Calculated properties

CoBr2 (P-3m1) by HSE06 hybrid DFT → cell parameter a 3.772 Å, c-axis lattice parameter 6.950 Å [measured: a = 3.728 Å (CdI2 type)]
AgAuTe4 (P2/c, No. 13) by RPBE → cell parameter a 9.192 Å, lattice constant b 4.858 Å, c-axis lattice parameter 10.348 Å, unit cell parameter beta 123.61 ° [measured: b = 4.478 Å (X-ray structure refinement, on the paper's own axes)]
dolerophanite (Cu2O(SO4)) by optB88-vdW → cell parameter a 9.376 Å, lattice constant b 6.373 Å, c-axis lattice parameter 7.681 Å, unit cell parameter beta 122.16 ° [measured: a = 9.37, b = 6.319, c = 7.639 Å (on the paper's own axes)]
Bi2Ge3O9 (P63/m, No. 176) by r²SCANh → cell parameter a 6.998 Å, c-axis lattice parameter 9.869 Å [measured: a = 7.006, c = 9.786 Å (diffraction)]